Calculated properties

Bi4S3Te3 (R3m) was studied in LDA, where its average volume per atom equals 28.3 Å^3/atom.
Within r²SCAN, NbTaK2O6 (Cm) (+2% uniaxial strain along [001], other dimensions held) is found to have a total (electronic + ionic) dielectric constant of 84.9. Experiment gives KTa0.50Nb0.50O3 (alloy) a static permittivity of 290 (at 12.5 GHz, 350 nm film on R-plane sapphire, resonant cavity).
Nb2CSe2 (R-3m) (+2% biaxial strain in the (0001) plane, other dimensions held) was studied in OFR2, where its computed electronic band gap equals 0.00 eV.
Within PBEsol+D3(BJ), C14H16N2O6 (P-1) (at 8 GPa) is found to have a computed minimum direct band gap of 1.728 eV.
Within PBEsol, hexagonal close-packed ruthenium (+1.6% biaxial strain in the (0001) plane) is found to have an average volume per atom of 13.6 Å^3/atom. When unstrained Ru (P63/mmc) is measured, the volume is 13.57 Å³/atom (diffraction).
Within PBEsol, CuBaSeF (P4/nmm) (remark: without LO-TO splitting) is found to have a maximum zone-center phonon frequency (no LO-TO splitting) of 272 cm⁻¹.
Within PBEsol, Mn2FeSi (F-43m) (remark: doubtful) is found to have a unit-cell edge length a of 5.553 Å, a density of 7.519 g/cm3 and an average nearest-neighbor distance ⟨dNN⟩ of 2.404 Å. As measured, it has a = 5.672 Å (polycrystal, 295 K, X-ray diffraction).
Ti2KCsO12I2 (C2) was studied in HSE06, where its average volume per atom equals 16.6 Å^3/atom.